{"formula": "ZrTa2C3", "sg": "I4/mmm, tetragonal", "case": "neutral zirconium vacancy, 30 atoms per supercell", "xc": "optB88-vdW", "near-Fermi-level density of states (DOS, window half-width ≈ 0.4 eV) [states/eV per atom]": 0.272}
{"formula": "InGaAs2", "sg": "Pmc2_1, orthorhombic", "xc": "HSE06 hybrid DFT", "volume per atom [Å³ per atom]": 25.6}
{"formula": "Rh2Ge", "case": "(100) film, t ≈ 11 Å, outermost Rh atoms replaced with Co", "xc": "HSEsol", "near-Fermi-level density of states (DOS, window half-width ≈ 0.2 eV) [states/eV per atom]": 0.360, "spin polarisation in the vicinity of the Fermi level [%]": -5.18, "max. atomic spin moment ms [μ_B]": 2.054}
{"formula": "Ni7As2Te", "sg": "I4/mmm, tetragonal", "case": "(100) face, t_film = 3.8 Å", "xc": "GGA-PBEsol", "surface energy per unit area [J/m^2]": 1.33}
{"formula": "YRuZn4", "sg": "F-43m, cubic", "case": "neutral yttrium vacancy, 24 atoms per supercell", "xc": "HSE06 hybrid DFT", "near-Fermi-level density of states (DOS, window half-width ≈ 0.4 eV) [states/eV per atom]": 0.583}
{"formula": "Sc4PtIn3", "sg": "P4/mmm, tetragonal", "xc": "r2SCAN meta-GGA", "volume per atom [Å³ per atom]": 21.2}
{"formula": "InAs (indium monoarsenide)", "case": "sodium-for-indium substitution, substitution level 1/16", "xc": "GGA-PBEsol", "substitutional energy [eV]": 1.76}
{"formula": "Ca4SmB3O10", "sg": "Cm", "xc": "PBEsol+SOC", "max. atomic spin moment ms [μ_B]": 4.926, "maximum absolute m_orb over all atomic sites [μ_B]": 1.837}
{"formula": "MgCdZn3Te5", "sg": "Cm, monoclinic", "case": "(010) face, t_film = 4.4 Å", "xc": "r2SCAN meta-GGA", "CBM depth below vacuum [eV]": 2.90}
{"formula": "Sn5Ge5Si6", "sg": "P3m1, trigonal", "xc": "HSE06 hybrid DFT", "calculated maximum gap around the Fermi energy [eV]": 0.273, "calculated highest occupied to lowest unoccupied eigenvalue gap [eV]": 0.273}
{"formula": "CoNi2Zn", "sg": "R-3m, rhombohedral", "case": "(10-10) face, t_film = 5.1 Å", "xc": "HSE06 hybrid DFT", "work function Φ [eV]": 4.19}
{"formula": "GaAl2N3", "sg": "I-4m2", "experiment": "GaAl2N3 (alloy, P63mc): band gap 4.87 eV (film, optical transmittance and reflectance)", "xc": "HSE06 hybrid DFT", "calculated minimum direct band gap [eV]": 4.573}